Simulation summary

With DFT-PBEsol, we obtain for orthorhombic ScTaO₄ (Cmc2₁) a formation energy per atom of -3.15 eV per atom.
Calculations on rhombohedral HTaO₃ (R3̄c) with DFT (LDA) (remark: doubtful: it includes the strain energy of another functional's geometry) yield a formation energy per atom of -2.54 eV per atom.
Calculations on tetragonal Sr₂PbTiO₆ (I4/m) with DFT-PBEsol yield a formation energy per atom of -2.48 eV per atom.
Calculations on orthorhombic Ba₃HfTi₂O₉ (Cmmm) with MACE-MPA-0+D3(BJ) (machine-learned potential) yield a formation energy per atom of -3.41 eV per atom.
Experimentally, PtSb2 (Pa-3) has a formation enthalpy of -159.6 kJ/mol (powder, high-temperature direct synthesis calorimetry). Calculations on pyrite-type PtSb2 (Pa-3) with PW91 (remark: doubtful: it includes the strain energy of another functional's geometry) yield a formation energy per atom of -0.38 eV per atom.
With DFT-PBEsol, we obtain for In7P6As (R3m) a formation energy per atom of -0.20 eV per atom.
With DFT-PBEsol, we obtain for monoclinic AgCrZrSe₄ (P2/m) (remark: doubtful: it includes the strain energy of another functional's geometry) a formation energy per atom of -0.71 eV per atom.
Calculations on orthorhombic CaZn₃O₄ (Amm2) with WC yield a formation energy per atom of -1.93 eV per atom.
Calculations on Ge7Si (P3m1) with DFT-PBE (remark: doubtful: it includes the strain energy of another functional's geometry) yield a formation energy per atom of 0.03 eV per atom.
With DFT-r2SCAN, we obtain for KLaHf2O6 (Amm2) (started as Amm2) (remark: doubtful: it includes the strain energy of another functional's geometry) a formation energy per atom of -3.54 eV per atom.
With DFT (LDA), we obtain for HfTi3Si8 (C222) a formation energy per atom of -0.63 eV per atom.
With DFT-PBEsol, we obtain for Si3N2O3 (Cmc21) a formation energy per atom of -1.87 eV per atom.